DFT results

* GaAl₂InO₆ (space group R3), [11̄00]–[0001] shear strain: +2.25%: DFT (PBEsol) elastic strain energy 1.416 meV per atom, shear component of the stress tensor 2.041 GPa
* Hf₃ZrO₈ (space group P4̄m2), under biaxial strain of +1.6% in the (100) plane: GW (G0W0@PBE) calculated band gap 5.97 eV
* Hf₂ZrTi₂N₅ (space group Cm): rev-vdW-DF2 density of electronic states g(E) within roughly 0.2 eV on either side of the Fermi level 0.401 states/eV per atom
* MoS3, sheet: HSE03 calculated band gap 1.80 eV
* As3SbSe3Te3 (space group Pm): r2SCAN+rVV10 (remark: without LO-TO splitting) highest phonon wavenumber at q = 0 (without LO–TO splitting) 230 cm^-1
* lithium aluminum iodide (LiAlI₄) (space group P4̄m2): PBE+D3 (remark: doubtful: it relaxed to a cell whose proportions differ from the given one's by over 8%) atomic volume 34.2 Å^3/atom
* IrNi2Cu (space group P4/mmm): DFT (PBE) atomic volume 12.2 Å^3/atom
* PdNiGe (space group P4/nmm), under biaxial strain of +1.5% in the (001) plane: DFT (PBE) atomic volume 14.2 Å^3/atom
* CdS (space group P63mc), +0.5% biaxial strain in the (10-10) plane: SevenNet-l3i5 (machine-learned potential) atomic volume 26.3 Å^3/atom [experiment: unstrained CdS (F-43m): volume = 24.81 Å³/atom (diffraction)]
* CoNiSi₄ (space group R3̄m): PET-OMat-S (machine-learned potential) ΔHf -0.42 eV per atom
* HfTiSe₄ (space group P2₁/m), P21/m atomic arrangement with 25% mixed pairs: PBEsol+SOC (remark: doubtful: it includes the strain energy of another functional's geometry) ΔHf -1.11 eV per atom
* NbW3TiN5 (space group P3m1): DFT (PBE) atomic volume 10.3 Å^3/atom